| crystal | symmetry | system | theory | remark | result | experiment |
|---|---|---|---|---|---|---|
| CaPN | P21/m | on the lattice of CaAsN | PBEsol | - | mean distance to the nearest neighbour 1.923 Å; mean distance from the P site to its first shell of neighbours 1.658 Å | - |
| SrO$_{2}$ | Cmcm | +2.25% uniaxial strain along [001], other dimensions held | TM | doubtful: it relaxed to a cell whose proportions differ from the given one's by over 8% | calculated band gap 2.43 eV | - |
| Nb4AlSnC2 | P-6m2 | - | PET-OMAD-S (machine-learned potential) | - | elastic constant C44 107.7 GPa; Poisson's ratio (Hill average) 0.266; longitudinal speed of sound in a polycrystal 6.083 km/s; transverse speed of sound in a polycrystal 3.434 km/s; elastic Debye temperature 461.4 K | - |
| Li2MgZnAs2 | P-4m2 | - | PET-OMAD-S (machine-learned potential) | - | volume 18.2 Å³ per atom | - |
| La2Au | Fm-3m | - | SevenNet-0 (machine-learned potential) | - | lowest optical phonon at the zone centre (negative if imaginary) 72.20 cm⁻¹ | - |
| Sr$_{4}$RaBaS$_{6}$ | C2/m | - | r2SCAN | - | energy of formation -2.43 eV per atom | - |
| ZnSiN$_{2}$ | P3m1 | -0.75% uniaxial strain along [11-20] | HSE06 | - | calculated band gap 2.07 eV | - |
| CdZn7S5Se3 | P3m1 | - | r2SCAN | - | mean electron mass 0.17 electron masses | - |
| Sr2Ir3Rh | R-3m | - | PET-OMat-S (machine-learned potential) | - | shear modulus (Hill average) 43.17 GPa; Young's modulus (Hill average) 116.9 GPa; elastic constant C11 189.8 GPa; elastic constant C12 120.0 GPa; elastic constant C13 96.74 GPa; elastic constant C33 194.6 GPa | - |
| Ni$_{2}$LiP$_{2}$ | I4/mmm | - | PBEsol+DMFT | - | largest lasting moment of a d shell in the paramagnet 0.058 μB; largest instantaneous moment of a d shell 0.990 μB; mass enhancement of the quasiparticles 1.221 | - |
| ordered PbGe$_{0.5}$Sn$_{0.5}$ | R-3m | - | r2SCAN+rVV10 | - | density of states within about 0.4 eV of the Fermi level 0.194 states/eV per atom | - |
| 2H-SiC | - | +2.4% uniaxial strain along [1-100] | SevenNet-l3i5 (machine-learned potential) | - | volume 10.6 Å³ per atom | unstrained SiC (P63mc): volume = 10.34 Å³/atom (diffraction) |
| Ge4SSe3 | R-3m | - | PBEsol | without LO-TO splitting | top optical phonon 228 cm⁻¹ | - |
| In$_{2}$Bi$_{2}$S$_{5}$O | P1 | - | r2SCAN+D3(BJ) | - | hole mass (harmonic mean over directions) 0.742 m_e | - |
| AuCuDy$_{2}$ | Fm-3m | - | MS1 | - | net moment 2.40 μB per atom | - |
| Al$_{4}$N$_{2}$PSb | Pm | +0.5% uniaxial strain along [001] | HSE06 | - | calculated band gap 0.00 eV | - |
| ordered CuIn$_{0.5}$Al$_{0.5}$Se$_{0.5}$S$_{1.5}$ | P1 | - | PET-OMAD-S+D3(BJ) (machine-learned potential) | - | bulk modulus 83 GPa | - |
| SrSiSO$_{6}$ | P312 | - | PBEsol | - | energy of formation -2.16 eV per atom | - |
| TiLa$_{2}$MgO$_{6}$ | R-3 | - | SOGGA | - | volume 11.9 Å³ per atom | TiLa2MgO6 (P21/c): volume = 12.10 Å³/atom (diffraction) |
| ordered RbLiZn$_{0.5}$Cd$_{0.5}$Se$_{2}$ | C222 | - | r2SCAN | - | energy of formation -1.24 eV per atom | - |
| ordered Ag$_{2}$S$_{0.5}$Se$_{0.5}$ | P4mm | - | LDA | - | energy of formation 0.00 eV per atom | - |
| ordered Cd$_{0.5}$Hg$_{0.25}$Zn$_{0.25}$Te | Pm | - | r2SCAN | - | mean distance from Cd to its 4 nearest neighbours 2.822 Å; mean distance from Hg to its 4 nearest neighbours 2.840 Å | - |
| AuCa$_{2}$O$_{2}$Br | R-3m | -4.5% biaxial strain in the (0001) plane | r2SCAN | - | strain normal to the (0001) plane 3.120 % | - |
| ordered Mg$_{0.5}$Zn$_{0.5}$O | P4/mmm | -3% uniaxial strain along [110] | PBEsol | - | calculated smallest direct gap 2.858 eV | Mg0.5Zn0.5O (alloy, P63mc): band gap = 4.5 eV (film) |